orthorhombic Mg₃HgB₆O₁₃ (Cmm2) | r²SCAN | modulus of rigidity: 82 GPa | tensile modulus: 213 GPa
rhombohedral WTeO₆ (R3̄), (022̄1) slab | band alignment in G0W0 (on r2SCAN's bands) (remark: about 1.3 eV less on a face of like energy) | IP (G0W0): 9.41 eV | G0W0 electron affinity: 5.76 eV
triclinic AlSeF₇ (P1̄), start: HSE06 | GW (G0W0 from HSE06) | theoretical VBM–CBM gap: 10.2 eV
rhombohedral BaSrTeSe (R3m) | r2SCAN+rVV10 | bulk modulus B: 38 GPa
Pb21V7O27(PO4)7Te (R3) | r2SCAN+rVV10 | magnetization M: 0.0 μ_B/atom
tetragonal LaYRu₄Si₄ (P4/mmm) | r²SCAN | modulus of rigidity: 83 GPa | tensile modulus: 208 GPa
orthorhombic Na₂Li₂ZnTeO₆ (Fddd) | HSE06 | ΔEf: -1.6 eV atom⁻¹
Sc3Ga5O12 (Ia-3d) | r2SCAN, with faces that a learned potential relaxed and DFT didn't | 5 nm particle formation energy from slabs optimized with a machine learning potential rather than DFT: -2.559 eV atom⁻¹
MgF2 (Pnma) | r2SCAN+rVV10 | ρ_calc: 3.09 g/cm^3 | E_compound − E_competing phases: 106 meV atom⁻¹ | E_coh: 4.96 eV atom⁻¹ [expt.: MgF2 (P42/mnm): cohesive energy = 4.91 eV per atom (heats of formation); MgF2 (sellaite, P42/mnm): density = 3.148 g/cm³]
Zr8O3N9 (R-3), (01-12) surface | r²SCAN | specific surface energy: 1.5 J/m^2
orthorhombic Zr₃O₃N₂ (Cmcm) | DD-r2SCANH with spin-orbit coupling | DD-r2SCANH minimum direct gap minus fundamental gap: 0.14 eV
rhombohedral In₂As₃P₃ (R3m) | r2SCAN+rVV10 | volume per atom: 22 Å3/atom
tetragonal ThAl₂ (I4₁/amd), (112) slab | r²SCAN | specific surface energy: 1.3 J/m^2
monoclinic GdCu₈Mg₃VSi₃Te₄Se₁₂ (Pm) | HSE06 | theoretical Eg^dir: 1.11 eV
hexagonal In₃Hf₆N₄ (P6̄m2), (0001) slab | r²SCAN | specific surface energy: 0.7 J/m^2
GaN (Pbca) | HSE06 | theoretical VBM–CBM gap: 3.2 eV [expt.: GaN (P63mc): band gap = 3.34 eV]
rhombohedral Hf₂MnAl₃ (R3̄m), (112̄3) slab | r²SCAN | specific surface energy: 1.9 J/m^2
monoclinic InGaS₂ (C2/c) | r2SCAN+rVV10 | magnetization M: 0.0 μ_B/atom
GaAl2P3 (Cc) | r²SCAN | bulk modulus B: 89 GPa
Ca3AlN3 (P21/c) | r2SCAN+rVV10 | ΔEf: -1.3 eV atom⁻¹
trigonal Ni₂SbTe (P3̄m1) | r²SCAN | ρ_calc: 8.61 g/cm^3 | E_compound − E_competing phases: 39 meV atom⁻¹ | E_coh: 3.73 eV atom⁻¹ | DOS at EF: 0.55 per eV per atom
monoclinic Sr₂ZnTeO₆ (P2₁/c) | r²SCAN | ρ_calc: 6.13 g/cm^3 | E_compound − E_competing phases: 6 meV atom⁻¹ | E_coh: 4.67 eV atom⁻¹
Cu3Sc2GaO6 (P6322) | HSE06 | theoretical Eg^dir: 3.56 eV | theoretical band gap including spin-orbit coupling: 3.49 eV
triclinic CuV₂O₆ (P1̄), (101) slab | r2SCAN+U | specific surface energy: 0.5 J/m^2
rhombohedral BaHf(BO₃)₂ (R3̄) | HSE06 | magnetization M: 0.0 μ_B/atom
hexagonal La₁₂Ru₃₆Si₂₃B (P6̄m2) | r²SCAN | modulus of rigidity: 107 GPa | tensile modulus: 269 GPa
monoclinic LiSr₁₅(O₂)₁₆ (Cm) | r2SCAN0 (remark: the magnetic order is undecided) | maximum magnetic moment on an individual atom: 0.24 μB | net magnetization: 0.02 T
TiNiAl (Imma) | r²SCAN | bulk modulus B: 152 GPa
rhombohedral NdYZn₂As₂O₂ (R3m) | the study of doping limits (r2SCAN, against HSE06's band edges) | p-type Fermi-level pinning energy above the valence-band maximum: -0.72 eV
monoclinic Li₂BiSbO₆ (C2) | HSE06 | theoretical Eg^dir: 3.50 eV | theoretical band gap including spin-orbit coupling: 3.41 eV | ρ_calc: 5.99 g/cm^3 | E_compound − E_competing phases: 42 meV atom⁻¹
trigonal Ni₃Ga₂Al (P3̄m1), (0001) slab, spin polarization neglected | r²SCAN | specific surface energy: 1.5 J/m^2
Hf4AsN4Te (P-6m2) | r²SCAN | resistivity–MFP product: 36.8 10⁻¹⁶ Ω m² | resistivity times electron mean free path along the axis where the product is smallest: 24.5 10⁻¹⁶ Ω m² | spin polarization of the current (negative for minority spin): 0.00 %